GGA-PBE predicts that Ag2CoSn (space group Fm-3m) has a formation energy of 0.35 eV/atom.

LDA (VWN) predicts that SiS2 (space group P42/nmc) has a calculated energy band gap of 1.36 eV.

PBE+D3(BJ) predicts that trigonal ordered SnS<sub>0.4</sub>Se<sub>1.6</sub> (space group P-3m1, No. 164) has a calculated energy band gap of 0.48 eV. As measured, SnS0.4Se1.6 (alloy, P-3m1) has a band gap of 1.41 eV (300 K, piezoreflectance).

PET-OMat-S (machine-learned potential) gives monoclinic ordered Ta<sub>0.6</sub>Nb<sub>0.4</sub>C (space group C2/m, No. 12) (remark: without LO-TO splitting) a highest-frequency Γ mode without LO–TO splitting of 632 cm^-1.

r²SCAN gives 2H-InAs (at 1 GPa) an average volume per atom of 28.0 Å³ per atom. In the lab, InAs (F-43m) at ambient pressure shows a volume of 27.79 Å³/atom (diffraction).

GGA-PBEsol gives tetragonal lanthanum cobalt tin oxide (La<sub>2</sub>CoSnO<sub>6</sub>) (space group P4/mmm, No. 123) (at 9 GPa) a lattice constant a of 3.882 Å, a length of lattice vector c of 7.794 Å, a volumetric mass density of 7.798 g/cm3, a ⟨d<sub>NN</sub>⟩ of 2.050 Å, a minimum first-shell distance around Co of 1.885 Å and a maximum first-shell Co–neighbour separation r<sub>max</sub> of 1.941 Å.

GGA-PBEsol gives tetragonal tin hafnium titanium oxide (Sn<sub>2</sub>HfTiO<sub>6</sub>) (space group I4mm, No. 107) (at 4 GPa) a volume change of -3.153 %.

GGA-PBE predicts that rhombohedral LaLuCO (space group R3m, No. 160) (remark: doubtful: the gap is so narrow that the bands may be inverted) has an orientationally averaged effective hole mass (harmonic average) of 0.632 m_0.